DFT results

Task: estimate the hybrid DFT (HSE06) result for Nb3Sb (Pm-3n, cubic) (-1.2% biaxial strain in the (110) plane).
Answer: average volume per atom 17.9 Å3/atom
Measurements on unstrained Nb3Sb (Pm-3n) find a volume of 18.19 Å³/atom (diffraction).

Q: What does vdW-DF-cx give for ZrAl2 (P6/mmm)?
A: The average volume per atom is 18.0 Å3/atom.

Q: What does DFT (PBEsol) give for AuCa2 (Cmce, orthorhombic) (-1% uniaxial strain along [100])?
A: The average volume per atom is 32.7 Å3/atom.

Q: What does DFT (PBEsol) give for Zn5InGe (P4/mmm)?
A: The average volume per atom is 17.3 Å3/atom.

Task: estimate the DFT (r2SCAN) result for Mo3PdSe8 (R-3).
Answer: average volume per atom 20.2 Å3/atom

Q: What does DFT (r2SCAN) give for Sc3GaN4 (I4/mmm) (at 7.5 GPa)?
A: The average volume per atom is 10.7 Å3/atom.

Task: estimate the DFT (r2SCAN) result for WHfK2O6 (Fm-3m, cubic).
Answer: average volume per atom 12.9 Å3/atom

Q: What does DFT (PBEsol) give for ZnNiLa2 (Amm2, orthorhombic) (+3% biaxial strain in the (001) plane)?
A: The average volume per atom is 24.6 Å3/atom.

Q: What does DFT (PBEsol) give for PbKSb (P6_3mc, hexagonal)?
A: The average volume per atom is 37.3 Å3/atom.

Task: estimate the PET-MAD-S 1.6 (machine-learned potential) result for KCsBr2 (R-3m, rhombohedral) (at 3 GPa).
Answer: average volume per atom 35.8 Å3/atom

Task: estimate the TM result for MoP4 (molybdenum tetraphosphide) (C2/c, monoclinic).
Answer: average volume per atom 15.9 Å3/atom

Task: estimate the DFT (r2SCAN) result for VSr3PO8 (R3m, rhombohedral) (at 10 GPa).
Answer: average volume per atom 12.3 Å3/atom

Task: estimate the DFT (PBEsol) result for V3Ti2C4 (C2/m, monoclinic) (at 8 GPa).
Answer: average volume per atom 9.7 Å3/atom

Task: estimate the rev-vdW-DF2 result for Nb3S2 (I4/mmm, tetragonal).
Answer: average volume per atom 17.1 Å3/atom

Task: estimate the r2SCAN+D3(BJ) result for Sc3HF2Br3I3 (Cm, monoclinic).
Answer: average volume per atom 22.7 Å3/atom

Task: estimate the DFT (r2SCAN) result for AlMo2Sb3 (P-4m2, tetragonal).
Answer: average volume per atom 19.6 Å3/atom

Q: What does DFT (r2SCAN) give for ZnCuCa4 (P4/mmm, tetragonal)?
A: The average volume per atom is 29.3 Å3/atom.

Q: What does DFT (LDA) give for Hf2CAl (R3m, rhombohedral)?
A: The average volume per atom is 16.0 Å3/atom.

Task: estimate the DFT (PBEsol) result for Li2KSb (R3m, rhombohedral).
Answer: average volume per atom 29.4 Å3/atom

Task: estimate the r2SCAN+D3(BJ)-ATM result for LuCsTeSe (R3m, rhombohedral).
Answer: average volume per atom 34.1 Å3/atom

Q: What does hybrid DFT (HSE06) give for AuCrHf2C (P4/mmm, tetragonal) (at 4 GPa)?
A: The average volume per atom is 15.2 Å3/atom.

Task: estimate the r2SCAN+D3(BJ)-ATM result for CClF3 (Cmc21) (at 8 GPa).
Answer: average volume per atom 11.6 Å3/atom

Q: What does DFT (LDA) give for Ga2PSb (Pmc2_1, orthorhombic)?
A: The average volume per atom is 23.4 Å3/atom.

Q: What does LAK give for Heusler ZrNi2In (Fm-3m)?
A: The average volume per atom is 16.2 Å3/atom.